Calculated properties

According to DFT (PBEsol), cubic Ni6In2C (No. 225) (remark: without LO-TO splitting) has a highest-frequency Γ mode without LO–TO splitting of 633 cm^-1. At the r2SCAN meta-GGA level, zincblende magnesium telluride ((001)-plane biaxial strain: +1.6%) shows a total energy per atom referenced to zero strain of 1.970 meV atom⁻¹ and a ⟨σ∥⟩ (tension positive) of 0.578 GPa. At the HSE06 hybrid DFT level, monoclinic MgSbS2Br (No. 12) shows an average distance from the S site to its first coordination shell of 2.698 Å. According to PET-MAD-S 1.6 (machine-learned potential), WC-type tantalum(III) nitride ((10-10)-plane biaxial strain: +0.75%) (remark: without LO-TO splitting) has a highest-frequency Γ mode without LO–TO splitting of 490 cm^-1. At the DFT (PBEsol) level, hexagonal BaAuGe (No. 194) shows a computed energy band gap of 0.00 eV. At the evGW@r2SCAN level, TlInSeCl6 (I-4) (-2.4% uniaxial strain along [001], other dimensions held) shows a computed energy band gap of 4.02 eV. At the GFN1-xTB (tight binding) level, tetragonal Al5P4Sb (No. 82) ((001)-plane biaxial strain: -4.5%) shows a mean atomic volume of 20.9 Å³ per atom. According to DFT (PBEsol), hexagonal BaZn2 (No. 191) has a bulk resistivity at room temperature of 32.9 uOhm cm. According to r2SCAN meta-GGA, orthorhombic distrontium stannate (No. 64) (under biaxial strain of -3% in the (100) plane, other dimensions fixed) has a computed Eg (direct) of 4.323 eV. As measured, unstrained Sr2SnO4 (Cmce) has an optical gap of 4.6 eV (roughly, at an unstated temperature, by optical absorption). According to PET-MAD-S 1.6 (machine-learned potential), trigonal BaLaPd2Ga2 (No. 164) (remark: without LO-TO splitting) has a highest-frequency Γ mode without LO–TO splitting of 171 cm^-1. At the optB88-vdW level, tetragonal NaLi2BN2 (No. 139) shows a mean atomic volume of 10.7 Å³ per atom. According to DFT (PBEsol), orthorhombic Y2Fe4Si3Ge (No. 38) has a mean atomic volume of 14.7 Å³ per atom.